Simulation summary

Q: What does r2SCAN give for Ag<sub>2</sub>Al<sub>2</sub>TeS<sub>3</sub> [C2, monoclinic]?
A: The volume is 23.3 Å³ per atom.

Q: What does r2SCAN+rVV10 give for NdAgCl<sub>4</sub> [P4/nbm, tetragonal]?
A: The volume is 25.0 Å³ per atom.

Task: estimate the r2SCAN result for Sc<sub>9</sub>Ti<sub>2</sub>Ta<sub>2</sub>C<sub>11</sub> [P1, triclinic].
Answer: volume 13.2 Å³ per atom

Task: estimate the r2SCAN+rVV10 result for Cs<sub>2</sub>ZrO<sub>3</sub> [Cmme, orthorhombic].
Answer: volume 25.5 Å³ per atom

Q: What does r2SCANh give for Be<sub>15</sub>PtSe<sub>16</sub> [C2/m, monoclinic]?
A: The volume is 16.9 Å³ per atom.

Task: estimate the r2SCAN+rVV10 result for Mg<sub>2</sub>Be<sub>6</sub>PoTe<sub>7</sub> [P-4m2, tetragonal].
Answer: volume 25.1 Å³ per atom

Q: What does MS2 give for Lu<sub>6</sub>MgPt<sub>7</sub> [R-3, rhombohedral]?
A: The volume is 19.0 Å³ per atom.

Task: estimate the r2SCAN+rVV10 result for La3Pd4Ge4 [Immm].
Answer: volume 21.1 Å³ per atom

Task: estimate the PBEsol result for Nd<sub>2</sub>Ir<sub>2</sub>O<sub>7</sub> [Fd-3m, cubic].
Answer: volume 12.6 Å³ per atom

Task: estimate the HSE06 result for CsAs<sub>3</sub>O<sub>6</sub> [P-1, triclinic].
Answer: volume 20.6 Å³ per atom

Q: What does r2SCAN give for NdTaO<sub>4</sub> [C2/c, monoclinic]?
A: The volume is 13.3 Å³ per atom.
In the lab, NdTaO4 (C2/c) shows a volume of 13.12 Å³/atom (diffraction).

Task: estimate the r2SCAN+rVV10 result for Sr<sub>2</sub>CdS<sub>3</sub> [P-3m1, trigonal].
Answer: volume 24.6 Å³ per atom

Task: estimate the r2SCAN result for La<sub>4</sub>AcNi<sub>2</sub>Pd<sub>2</sub>In [Pmmm, orthorhombic].
Answer: volume 26.6 Å³ per atom

Q: What does r2SCAN give for Mn<sub>2</sub>Fe<sub>3</sub>Al<sub>4</sub> [P-3m1, trigonal]?
A: The volume is 13.1 Å³ per atom.

Q: What does r2SCAN give for CsAgTe [P2<sub>1</sub>3, cubic]?
A: The volume is 38.0 Å³ per atom.

Q: What does r2SCAN+U give for Ni<sub>31</sub>MnO<sub>32</sub> [P2/m, monoclinic]?
A: The volume is 9.2 Å³ per atom.

Q: What does r2SCAN give for RhPt<sub>2</sub>Cu [P4/mmm, tetragonal]?
A: The volume is 14.1 Å³ per atom.

Q: What does r2SCAN give for Ta<sub>36</sub>N<sub>36</sub>H [Pm, monoclinic] (spin-paired calculation)?
A: The volume is 11.0 Å³ per atom.

Q: What does r2SCAN give for LuScAl [P4mm, tetragonal]?
A: The volume is 22.6 Å³ per atom.

Task: estimate the rev-vdW-DF2 result for Si15As16P2S15 [P1].
Answer: volume 22.9 Å³ per atom

Task: estimate the r2SCAN result for CsPt<sub>2</sub>Cd<sub>3</sub> [Cmcm, orthorhombic].
Answer: volume 25.5 Å³ per atom

Task: estimate the r2SCAN result for PbB<sub>2</sub>O<sub>4</sub> [Ama2, orthorhombic].
Answer: volume 9.9 Å³ per atom

Q: What does r2SCAN+D4 give for Zr3N2S2 [R-3m]?
A: The volume is 16.0 Å³ per atom.

Q: What does r2SCAN+rVV10 give for LiBi<sub>3</sub>O<sub>3</sub>SIF [P2<sub>1</sub>/m, monoclinic]?
A: The volume is 18.5 Å³ per atom.